DFT-PBEsol run on As1 Nb1 P1 Ta1 (Cm) finished: volume = 16 Å³ per atom
DFT-PBEsol run on Al2W2O7 (C2/m), at 2.5 GPa finished: density of states within about 0.4 eV of the Fermi level = 0.192 states/eV per atom
DFT-PBEsol run on Ge2 P1 Sb3 Zn2 (C2) finished: volume = 26 Å³ per atom
DFT (LDA) run on Ag6 La1 Si2 (P4/mmm) finished: energy of formation = -0.3 eV per atom
SevenNet-l3i5 (machine-learned potential) run on Ir3 Ni3 W2 (P-6m2) finished: bulk modulus = 312 GPa
DFT-r2SCAN run on Au1 Na1 Te2 (C2/m), (001) in-plane biaxial strain of +1% finished: calculated band gap = 0.0 eV
DFT-r2SCAN run on C1 Ge1 Si6 Sn4 (P1), 6 GPa finished: volume = 21 Å³ per atom
PET-MAD-S 1.6 (machine-learned potential) run on Ge2 Rh1 (Fm-3m) finished: shear modulus (Hill average) = 12.50 GPa, Young's modulus (Hill average) = 36.28 GPa, elastic constant C11 = 135.1 GPa, elastic constant C12 = 118.6 GPa, elastic constant C44 = 16.48 GPa, Poisson's ratio (Hill average) = 0.451
DFT-PBEsol run on B19 MoRh, (100) in-plane biaxial strain of +1% finished: calculated band gap = 0.0 eV [experiment: unstrained MoRh (phase not stated): band gap = 0 eV (a metal, no gap)]
DFT-PBEsol run on Ba1 Nb2 O6 (Pmma), (010) in-plane biaxial strain of +1.6% finished: volume = 14 Å³ per atom [experiment: unstrained Ba1 Nb2 O6 (P21/c): volume = 13.86 Å³/atom (diffraction)]
MACE-MPA-0 (machine-learned potential) run on Al1 Ni6 Ti5 (Immm) finished: energy of formation = -0.4 eV per atom
DFT-r2SCAN run on Ge1 Si1 Ta4 V6 (P-3m1) finished: volume = 15 Å³ per atom
DFT-PBEsol run on Ti4CrCN4 (I4mm) finished: volume = 9 Å³ per atom
EAM (force field) run on FeNi8Ag2 (C2/m) finished: volume = 12 Å³ per atom
DFT-HSE06 run on Ag2 Co1 Ga1 Sc4 (R-3m), constrained to the Sc4CoCu2Ga lattice finished: calculated band gap = 0.0 eV
AM05 run on F1 La1 Nb2 Ni1 O7 (P4/mmm) finished: largest spin moment on one atom = 1.600 μB
DFT-PBEsol run on Ba4SbTe2I (I4/mmm) finished: elastic constant C13 = 7.51 GPa, elastic constant C33 = 63.22 GPa, elastic constant C44 = 9.48 GPa, Poisson's ratio (Hill average) = 0.263, longitudinal speed of sound in a polycrystal = 3.115 km/s, transverse speed of sound in a polycrystal = 1.766 km/s
DFT-PBEsol run on Ag1 H6 Mn1 Na1 (F-43m) finished: lowest optical phonon at the zone centre (negative if imaginary) = -558.9 cm⁻¹
DFT-PBEsol run on β-BiAsO4 finished: hole mass (harmonic mean over directions) = 1.021 m_e
rVV10 run on B2 Co5 (Cmmm) (remark: doubtful: it relaxed to a cell whose proportions differ from the given one's by over 8%) finished: density of states within about 0.2 eV of the Fermi level = 1.122 states/eV per atom, spin polarisation near the Fermi level = -53.52 %, largest spin moment on one atom = 1.747 μB, magnetocrystalline anisotropy (positive for an easy axis) = 0.065 meV/atom, magnetocrystalline anisotropy per volume (positive for an easy axis) = 1.113 MJ/m³, orbital moment of the most magnetic element = 0.051 μB
r2SCANh run on Li1 Os1 Sn1 V1 (F-43m), constrained to the LiNbOsSn lattice finished: calculated band gap = 1.0 eV
rVV10 run on C4H4Cl2 (P-1) finished: mean electron mass = 1.19 electron masses
DFT-PBEsol run on Se4 Zr5 (I4/m) finished: bulk modulus = 84 GPa
TM run on Nb2 Pd1 (Fmmm) finished: density of states within about 0.2 eV of the Fermi level = 0.719 states/eV per atom, mean Fermi velocity = 4.840 10⁵ m/s
DFT-PBEsol run on Al2 Ba2 O9 Sn1 Sr1 (P-3m1) finished: volume = 12 Å³ per atom
r2SCAN+rVV10 run on C1 O2 Sn6 (P-31m) finished: energy of formation = 0.2 eV per atom
DFT-HSE06 run on As1 Hg1 Sb1 (P4/nmm) finished: density of states within about 0.2 eV of the Fermi level = 0.274 states/eV per atom
DFT-PBEsol run on B20 PtAl (P213) finished: volume = 14 Å³ per atom
AM05 run on MgCd2ZnTe4 (Pmm2) finished: volume = 33 Å³ per atom
r2SCAN+rVV10 run on O1 Sn1 (Pmn21) finished: hole mass (harmonic mean over directions) = 0.719 m_e
DFT-r2SCAN run on Mo1 Pt7 (P-6m2) finished: density of states within about 0.2 eV of the Fermi level = 1.186 states/eV per atom, shear modulus (Hill average) = 70.88 GPa, Young's modulus (Hill average) = 195.9 GPa, elastic constant C11 = 411.1 GPa, elastic constant C12 = 215.9 GPa, elastic constant C13 = 212.7 GPa
MACE-MPA-0 (machine-learned potential) run on Lu1 N1 O2 Ti1 (Imma) finished: lowest optical phonon at the zone centre (negative if imaginary) = -251.8 cm⁻¹